{"compound": "zinc-blende InAs", "space_group": "F-43m", "system": "-2.4% biaxial strain in the (001) plane", "method": "GGA-PBE", "volume per atom [A^3/atom]": 29, "expt.": "unstrained InAs (F-43m): volume 27.79 Å³/atom (diffraction)"}
{"compound": "zirconium tin sulfide ZrSnS4", "space_group": "P-4m2", "system": "under 2 GPa pressure", "method": "GGA-PBEsol", "volume per atom [A^3/atom]": 21}
{"compound": "ordered KAuI1.5Cl1.5", "space_group": "Fmm2", "method": "BLYP+D3", "volume per atom [A^3/atom]": 37}
{"compound": "ordered Si0.5Sn0.5", "space_group": "Imm2", "method": "GFN1-xTB (tight binding)", "volume per atom [A^3/atom]": 27}
{"compound": "Ba2TiSnO6", "space_group": "Pmm2", "method": "GGA-PBEsol", "volume per atom [A^3/atom]": 14}
{"compound": "SnSi3", "space_group": "P3m1", "system": "+1.6% biaxial strain in the (0001) plane", "method": "GGA-PBE", "volume per atom [A^3/atom]": 25}
{"compound": "F1 O2 Ta1", "space_group": "P42/mmc", "method": "LDA", "volume per atom [A^3/atom]": 15}
{"compound": "zirconium titanium nitride Zr5TiN6", "space_group": "Pmmm", "system": "-3% (001) biaxial strain", "method": "r²SCAN", "volume per atom [A^3/atom]": 11}
{"compound": "tantalum tungsten carbide Ta3W2C5", "space_group": "Immm", "system": "-0.5% (001) biaxial strain", "method": "GGA-PBE", "volume per atom [A^3/atom]": 11}
{"compound": "indium gallium aluminum phosphide InGaAlP3", "space_group": "Imm2", "method": "GGA-PBEsol", "volume per atom [A^3/atom]": 22}
{"compound": "tantalum tin sulfide Ta3SnS6", "space_group": "P63/mcm", "system": "-2% (11-20) biaxial strain", "method": "GGA-PBEsol", "volume per atom [A^3/atom]": 20}
{"compound": "YAlN2", "space_group": "P-6m2", "method": "LDA", "volume per atom [A^3/atom]": 13}
{"compound": "C1 Ca1 O3", "space_group": "Pnma", "method": "PET-OMat-S (machine-learned potential)", "volume per atom [A^3/atom]": 13, "expt.": "volume 11.35 Å³/atom (diffraction)"}
{"compound": "Ga4Al3SbAs6", "space_group": "R3m", "system": "at 1.5 GPa", "method": "CHGNet 0.3.0+D3(BJ) (machine-learned potential)", "volume per atom [A^3/atom]": 23}
{"compound": "zinc-blende GaSb", "method": "SevenNet-0 (machine-learned potential)", "volume per atom [A^3/atom]": 30}
{"compound": "wurtzite ZnO", "method": "BLYP+D3(BJ)", "volume per atom [A^3/atom]": 12, "expt.": "volume 11.80 Å³/atom (diffraction)"}